First-principles data

## VW2NbO8 [Pmmm]
MS2 results
remark: doubtful: it includes the strain energy of another functional's geometry
ΔE_f: -2.18 eV/atom

## tetragonal strontium molybdate(VI)
DFT-LDA results
remark: doubtful: it includes the strain energy of another functional's geometry
ΔE_f: -2.93 eV/atom
experimental value: formation enthalpy = -1561.1 kJ/mol, or -2.6966 eV/atom (298 K)

## NiAs-type chromium monoantimonide
GGA-PBE results
remark: doubtful: it includes the strain energy of another functional's geometry
ΔE_f: 0.12 eV/atom
experimental value: formation enthalpy = -6 kJ/mol, or -0.031 eV per atom (give or take 0.028, at 298 K, by direct synthesis calorimetry)

## AlInN2 [Cm]
revPBE+D3(BJ) results
remark: doubtful: it includes the strain energy of another functional's geometry
ΔE_f: -0.68 eV/atom

## dimagnesium stannide [#189]
AM05 results
remark: doubtful: it includes the strain energy of another functional's geometry
ΔE_f: -0.08 eV/atom
experimental value: Mg2Sn (CaF2 type (C1), Fm-3m): formation enthalpy = -80.5 kJ/mol (298 K)

## MnFe [P4/mmm]
GGA-PBEsol results
remark: doubtful
ΔE_f: 0.00 eV/atom

## KNaY4Cu2S8 [#38]
PET-OMAD-S (machine-learned potential) results
ΔE_f: -1.70 eV/atom

## ordered Bi2Se2.5S0.5 [#6]
SevenNet-l3i5+D3(BJ) (machine-learned potential) results
ΔE_f: -0.41 eV/atom

## AgCuAl [#12]
GGA-PBEsol results
ΔE_f: -0.07 eV/atom

## cristobalite-like germanium(IV) selenide [#122]
r2SCAN+D3(BJ) results
remark: doubtful: it includes the strain energy of another functional's geometry
ΔE_f: -0.30 eV/atom
experimental value: GeSe2 (P21/c): formation enthalpy = -102 kJ/mol, or -0.353 eV per atom (by combustion calorimetry in fluorine)

## RuSeTe [#31]
GGA-PBE results
ΔE_f: -0.34 eV/atom

## InW3 [#225]
PET-OMat-S (machine-learned potential) results
ΔE_f: 0.60 eV/atom

## Cu3AgI4 [#215]
MACE-MPA-0 (machine-learned potential) results
ΔE_f: -0.30 eV/atom

## Na3AgC2O6 [#187]
MACE-MPA-0+D3(BJ) (machine-learned potential) results
ΔE_f: -1.65 eV/atom

## Mg2GeSiN4 [#7]
DFT-LDA results
ΔE_f: -1.33 eV/atom

## α-PbO2-type GeO2 [Pbcn]
GGA-PBEsol results
ΔE_f: -1.73 eV/atom
experimental value: GeO2 (phase not stated): formation enthalpy = -580 kJ/mol (298 K)

## Cd2HfTiO6 [#146]
SevenNet-l3i5 (machine-learned potential) results
ΔE_f: -2.37 eV/atom

## ordered InP0.4As0.6 [#44]
GGA-PBEsol results
ΔE_f: -0.19 eV/atom

## Li4InGa3Se8 [#160]
MACE-MPA-0+D3(BJ) (machine-learned potential) results
ΔE_f: -0.83 eV/atom

## Bi2Sb4Se3Te6 [#12]
PET-OMAD-S (machine-learned potential) results
remark: doubtful: it includes the strain energy of another functional's geometry
ΔE_f: -0.23 eV/atom

## ordered SnS1.5Se0.5 [#31]
PBE+D3(BJ) results
ΔE_f: -0.48 eV/atom

## GaAlGeO5 [#7]
PBE+D3(BJ) results
remark: doubtful: it includes the strain energy of another functional's geometry
ΔE_f: -2.16 eV/atom

## W2MoS4Se2, isolated sheet
revTPSS results
ΔE_f: -0.78 eV/atom

## RbHg4As3 [#123]
LAK results
remark: doubtful: it includes the strain energy of another functional's geometry
ΔE_f: 0.15 eV/atom

## InAlO3 [R32]
GGA-PBE results
ΔE_f: -2.17 eV/atom

## Ga3As2PO12 [#5]
GGA-PBEsol results
ΔE_f: -1.75 eV/atom

## In2Ga3As3Sb2 [#160]
SevenNet-l3i5 (machine-learned potential) results
ΔE_f: -0.17 eV/atom

## 1T-HfS2 [P-3m1], sheet, 1 layer
PET-MAD-S 1.6 (machine-learned potential) results
remark: doubtful: it includes the strain energy of another functional's geometry
ΔE_f: -1.82 eV/atom

## Ta2WCo9 [#160]
GGA-PBEsol results
ΔE_f: -0.23 eV/atom

## NbMoW [#164]
PET-MAD-S 1.6 (machine-learned potential) results
ΔE_f: -0.04 eV/atom

## ordered Si0.5Ge0.5 [#40]
GGA-PBEsol results
ΔE_f: 0.01 eV/atom

## Ti4Ni4SnGeSi2 [#6]
PET-OMat-S (machine-learned potential) results
ΔE_f: -0.64 eV/atom